| crystal | symmetry | system | functional | remark | result | observed |
|---|---|---|---|---|---|---|
| Ta₅VN₆ | P-62m | - | SevenNet-l3i5 (machine-learned potential) | - | elastic stiffness coefficient c44 153.5 GPa; Voigt-Reuss-Hill Poisson ratio ν_VRH 0.334; speed of sound (longitudinal, polycrystalline) 6.110 km/s; speed of sound (shear waves, polycrystal) 3.051 km/s; Debye temperature Θ_D from the average sound velocity 453.8 K | - |
| WMo | P2/m | - | PW91 | - | N(E) within ~0.2 eV of E_F 0.535 states/eV per atom | - |
| NaCl-type rubidium iodide | - | - | HSE06@PBE | - | calculated E_gap 4.74 eV | band gap 6.1 eV (rocksalt) |
| Ta₂Co | I4/mcm | - | PBE | - | V/N 15.6 Å3/atom | volume 15.49 Å³/atom (diffraction) |
| Sn7Si5 | C2 | - | r2SCAN | - | calculated min. direct gap 0.539 eV | - |
| MoSSe | P-6m2 | +2.4% (0001) biaxial strain | PBE+D3(BJ) | - | strain energy 15.25 meV/atom; average in-plane stress (tensile positive) 5.527 GPa | - |
| CdPbP2 | P-4m2 | at 2 GPa | PBE | - | unit-cell edge length a 4.240 Å; c lattice constant 5.975 Å; density ρ 5.898 g cm⁻³; average nearest-neighbor distance 2.573 Å | - |
| AgAlS2 | P3m1 | +1% uniaxial strain along [1-100] | r2SCAN | - | strain energy 0.602 meV/atom; tension-positive uniaxial stress 1.048 GPa | - |
| MgZn₃S₄ | Pmc2₁ | - | SevenNet-l3i5+D3(BJ) (machine-learned potential) | - | V/N 20.2 Å3/atom | - |
| LuVIn | Fmm2 | - | MACE-MPA-0 (machine-learned potential) | - | isotropic shear modulus μ (Hill approximation) 27.21 GPa; Hill-averaged Young's modulus 70.93 GPa; maximum zone-centre phonon frequency ω_max of the modelled cell 162.7 cm^-1; Voigt-Reuss-Hill Poisson ratio ν_VRH 0.303; speed of sound (longitudinal, polycrystalline) 3.318 km/s; speed of sound (shear waves, polycrystal) 1.762 km/s | - |
| sodium bismuth disulfide | R-3m | - | GW (G0W0@PBE) | - | calculated min. direct gap 2.273 eV | NaBiS2 (alloy, Fm-3m): band gap 1.4 eV (nanostructure, optical absorption) |
| BiBPAs | R3m | - | PBE | doubtful | mean Fermi speed 5.850 10⁵ m/s | - |
| Hf₂Si₂PI | P4mm | +2% axial strain in the [001] direction | PBEsol | - | unit-cell edge length a 3.550 Å; c lattice constant 9.030 Å; density ρ 8.335 g cm⁻³; average nearest-neighbor distance 2.657 Å; shortest P–X distance (X in the first shell) 2.642 Å; longest P bond length in the first coordination shell 2.642 Å | - |
| Ta₃SbS₁₀ | P4mm | - | PBEsol | doubtful: it includes the strain energy of another functional's geometry | ΔH_f -0.27 eV per atom | - |
| HfTiZr₂O₈ | I-42m | - | MACE-MPA-0 (machine-learned potential) | - | V/N 11.4 Å3/atom | - |
| Ni₄GeSi₃ | R3 | - | PBE | - | V/N 12.0 Å3/atom | - |
| PtMg₂ | Fm-3m | - | revPBE | - | ΔH_f -0.61 eV per atom | PtMg2 (I4/mcm): formation enthalpy -195.6 kJ/mol, or -0.6758 eV/atom (powder, 298 K, solution calorimetry in tin) |
| InAlN2 | Pmc21 | +1.6% biaxial strain in the (001) plane | LDA | - | strain energy 6.726 meV/atom; average in-plane stress (tensile positive) 5.272 GPa | - |
| Cu6SbSn | P4/mmm | - | SevenNet-l3i5 (machine-learned potential) | - | ΔH_f 0.05 eV per atom | - |
| Mo₄S₃Te₅ | Pm | - | r2SCAN | doubtful: it includes the strain energy of another functional's geometry | ΔH_f -0.46 eV per atom | - |
| MgZnSi₂N₄ | Pc | +1.2% axial strain in the [010] direction | PBEsol | - | unit-cell edge length a 5.014 Å; b 5.327 Å; c lattice constant 8.067 Å; density ρ 3.966 g cm⁻³; average nearest-neighbor distance 1.826 Å; shortest N–X distance (X in the first shell) 1.743 Å | - |
| YInTe2Cl2 | - | sheet, +2.4% biaxial strain in its plane | revPBE | - | average electron effective mass 0.80 m₀ | - |
| LiScTe₂ | R-3m | - | PET-OMat-S (machine-learned potential) | - | lowest optical phonon frequency at Γ (imaginary shown as negative) 87.75 cm^-1 | - |
| Mn₅Si₃ | P6₃/mcm | -1.5% (0001) biaxial strain | PBEsol | - | V/N 10.7 Å3/atom | unstrained Mn5Si3 (P63/mcm): volume 12.44 Å³/atom (diffraction) |
| CSiO₄ | Cmmm | - | PBEsol | without LO-TO splitting | highest phonon wavenumber at q = 0 (without LO–TO splitting) 990 cm^-1 | - |
| WMo₂Si₆ | C222 | - | optB88-vdW | doubtful: it includes the strain energy of another functional's geometry | ΔH_f -0.24 eV per atom | - |
| InAlO₃ | P6₃/mmc | - | r2SCAN | - | V/N 10.9 Å3/atom | - |
| AlBN₂ | P-6m2 | - | rev-vdW-DF2 | - | ΔH_f -0.50 eV per atom | - |
| ilmenite-type ZnSnO3 | R-3 | - | PBEsol | - | ΔH_f -1.58 eV per atom | - |
| Sb₂BiClI₂ | Pmc2₁ | - | LDA | - | calculated E_gap 0.00 eV | - |
| SnPtSe4 | P-3m1 | -1.5% biaxial strain in the (0001) plane | rVV10 | - | unit-cell edge length a 3.825 Å; c lattice constant 11.41 Å; density ρ 7.236 g cm⁻³; average nearest-neighbor distance 2.664 Å; shortest Pt–X distance (X in the first shell) 2.571 Å; longest Pt bond length in the first coordination shell 2.571 Å | - |
| ZrTa₃Si₂ | Pmc2₁ | -1.5% (001) biaxial strain | optB88-vdW | - | N(E) within ~0.4 eV of E_F 0.592 states/eV per atom | - |